When BiKF4 in I41/amd, No. 141 is calculated with r2SCAN, the average volume per atom is 16 A^3/atom. We ran r2SCAN on HfK2S3 in C2/m, No. 12 and found that its average volume per atom is 25 A^3/atom. We ran HSEsol on Au3TlS2 in P-3m1, No. 164 and found that its average volume per atom is 25 A^3/atom. When Cr2MnNiO6 in R3, No. 146 is calculated with r2SCAN+U, the average volume per atom is 10 A^3/atom. When Cu3YTe3 in R-3, No. 148 is calculated with r2SCAN, the average volume per atom is 24 A^3/atom. We ran r2SCAN+rVV10 on BiCeSe2F2 in R-3m, No. 166 and found that its average volume per atom is 23 A^3/atom. We ran r2SCAN on Fe4Zn4N7 in F-43m, No. 216 and found that its average volume per atom is 12 A^3/atom. When CoNaGeO4 in P2/m, No. 10 (no spin) is calculated with r2SCAN, the average volume per atom is 11 A^3/atom. We ran r2SCAN on Cr2LaSi2C in P4/mmm, No. 123 (no spin) and found that its average volume per atom is 14 A^3/atom. We ran r2SCAN+rVV10 on Ag2KPSe4 in I-42m, No. 121 and found that its average volume per atom is 25 A^3/atom. When ReNaO4 in P-43m, No. 215 is calculated with PBE, the average volume per atom is 18 A^3/atom. We ran r2SCAN on LiSO3F in P1 and found that its average volume per atom is 17 A^3/atom. In experiments on LiSO3F (C2/m), the volume is 13.50 Å³/atom (diffraction). When Be3RbO2N in Amm2, No. 38 is calculated with r2SCAN+rVV10, the average volume per atom is 15 A^3/atom. We ran PBE on W2SrP2 in I4/mmm, No. 139 and found that its average volume per atom is 20 A^3/atom. When Tb3Ta2B10 in P6/mmm is calculated with PBE, the average volume per atom is 11 A^3/atom. We ran r2SCAN on PdKF3 in Fd-3m, No. 227 and found that its average volume per atom is 17 A^3/atom.